FeRhGe (space group P-62m, no. 189)
functional: SevenNet-l3i5 (machine-learned potential)
E_f: -0.30 eV per atom

ZrTaTi2Si4 (space group Pmmm)
functional: PET-OMat-S (machine-learned potential)
E_f: -0.44 eV per atom

LaZn2 (space group Imma, no. 74)
functional: PBE
remark: doubtful: it includes the strain energy of another functional's geometry
E_f: -0.36 eV per atom
experimental value: formation enthalpy = -101 kJ/mol (give or take 0.061, at 298 K, by solution calorimetry in tin)

ordered PbSe0.2Te0.8 (space group I4/mmm, no. 139)
functional: PBEsol
E_f: -0.39 eV per atom

Pb2LaNbO6 (space group Pmm2, no. 25)
functional: MACE-MPA-0 (machine-learned potential)
remark: doubtful: it includes the strain energy of another functional's geometry
E_f: -2.32 eV per atom

SrAlGeH (space group P3m1)
functional: PBE
E_f: -0.50 eV per atom

gamma-MoC (space group P-6m2, no. 187)
functional: PBE
E_f: -0.20 eV per atom
experimental value: formation enthalpy = -8.4 kJ/mol (simple hexagonal, 298 K)

AsP, sheet
functional: PBEsol
E_f: 0.11 eV per atom

TmNi2B2C (space group I4/mmm, no. 139)
functional: SevenNet-l3i5 (machine-learned potential)
E_f: -0.56 eV per atom

AgCu4Al5 (space group C2/m)
functional: PBEsol+D3
remark: doubtful: it includes the strain energy of another functional's geometry
E_f: -0.20 eV per atom

TiCoNiSi6 (space group P3m1, no. 156)
functional: PBEsol
E_f: -0.48 eV per atom

Na2MnSiO5 (space group P4/nmm, no. 129)
functional: PBE+U
E_f: -2.34 eV per atom